monoclinic CGe4Si7 (#8) | r2SCAN meta-GGA | density ρ: 3.624 g cm⁻³ | mean NN distance: 2.235 angstrom | length of lattice vector a: 14.05 angstrom | lattice constant b: 3.750 angstrom | lattice parameter c: 9.039 angstrom | lattice parameter β (conventional cell): 106.2 deg
rhombohedral GeS (#160), (0001) plane strained biaxially by +0.75% | AM05 | volume per atom: 20.1 Å3/atom [lab value: unstrained GeS (Pnma): volume = 20.54 Å³/atom (diffraction)]
D023 HfAl3 (I4/mmm) | revTPSS | heat of formation: -0.41 eV atom⁻¹ [lab value: formation enthalpy = -148 kJ/mol (powder, 300 K, high-temperature direct drop calorimetry)]
TiPtSe2Te2 (P-3m1), at 3 GPa | DFT-LDA | density of states within about 0.2 eV of the Fermi energy: 0.656 states/eV per atom | largest local magnetic moment (spin contribution): 0.001 μ_B
orthorhombic Fe3Co3Pt2 (#47) | MACE-MPA-0 (machine-learned potential) (remark: without LO-TO splitting) | highest phonon wavenumber at q = 0 (without LO–TO splitting): 214 cm⁻¹
RuCoNi (I4mm) | r2SCAN meta-GGA (remark: doubtful) | net magnetic moment μ: 0.92 μ_B/atom
cubic SnS2 (#227), ε_[110] = -1%, uniaxial | r2SCAN meta-GGA (remark: without LO-TO splitting) | highest phonon wavenumber at q = 0 (without LO–TO splitting): 323 cm⁻¹ [lab value: unstrained SnS2 (P-3m1): highest zone-centre phonon = 339 cm⁻¹ (single crystal, room-temperature far-infrared reflectivity)]
tetragonal ordered Hf0.4Zr0.6S2 (#139) | r2SCAN meta-GGA (remark: doubtful: it includes the strain energy of another functional's geometry) | heat of formation: -1.48 eV atom⁻¹
NiPd5Br2, ultrathin sheet | DFT (PBE) | density of states within about 0.2 eV of the Fermi energy: 1.640 states/eV per atom | DOS spin polarization near E_F: -55.26 % | largest local magnetic moment (spin contribution): 1.184 μ_B
rhombohedral SnZr5N8 (#166) | DFT-LDA | computed direct gap E_g,dir: 1.272 eV
AlB2-type ZrB2, ε_[11-20] = +2.4%, uniaxial | PET-OMat-S (machine-learned potential) | volume per atom: 10.5 Å3/atom [lab value: unstrained ZrB2 (P6/mmm): volume = 10.18 Å³/atom (diffraction)]
Ge5Si3 (P3m1), -3.6% uniaxial strain along [0001], other dimensions held | GFN1-xTB (tight binding) | lowest ω_opt(Γ) (< 0 if imaginary): 40.83 cm⁻¹
hcp Nb | DFT (PBEsol) | volume per atom: 18.0 Å3/atom [lab value: Nb (Im-3m): volume = 17.98 Å³/atom (diffraction)]
hexagonal Be2TaVGa2 (#187) | DFT (PBEsol) (remark: doubtful) | density ρ: 8.534 g cm⁻³ | mean NN distance: 2.374 angstrom | length of lattice vector a: 3.857 angstrom | lattice parameter c: 5.879 angstrom | average distance from the Ga site to its 3 nearest neighbors: 2.227 angstrom
monoclinic In2GeSiO7 (#8) | r2SCAN meta-GGA (remark: doubtful) | direction-averaged hole mass m_h (harmonic mean): 2.207 m0
trigonal ScMn2Sb2 (#164), (0001) plane strained biaxially by +2.4% | AM05 | net magnetic moment μ: 0.00 μ_B/atom
trigonal TiPtSe4 (#164) | PBE+D3(BJ) | heat of formation: -0.73 eV atom⁻¹
Fe3Si (Fm-3m) | r2SCAN meta-GGA | net magnetic moment μ: 1.65 μ_B/atom [lab value: saturation moment per atom = 1.27 μB (D0_3, 6.5 K, bulk, prepared at 800 C)]
monoclinic Ge6SSe2Te3 (#5), (001) plane strained biaxially by +0.5% | MACE-MPA-0 (machine-learned potential) | volume per atom: 25.7 Å3/atom
Ge-III, +2.4% uniaxial deformation along [110], cell otherwise fixed | GFN1-xTB (tight binding) (remark: without LO-TO splitting) | highest phonon wavenumber at q = 0 (without LO–TO splitting): 204 cm⁻¹ [lab value: Ge (Fd-3m): highest zone-centre phonon = 300 cm⁻¹ (at room temperature, by Raman spectroscopy, on intrinsic Ge)]
tetragonal CdSn3O4 (#99) | r²SCAN+D3(BJ) | computed E_gap: 0.41 eV
cubic SnSe2O6 (#205), ε_[001] = -1.5%, uniaxial | r2SCAN meta-GGA | volume per atom: 15.4 Å3/atom
rhombohedral Li6SbBi (#166), ε_biax = +1% in the (0001) plane, all other strains zero | HSE06@PBE | computed direct gap E_g,dir: 1.655 eV
cubic PbTaO3 (#221), pressure: 20 GPa | SCAN | density of states within about 0.2 eV of the Fermi energy: 0.397 states/eV per atom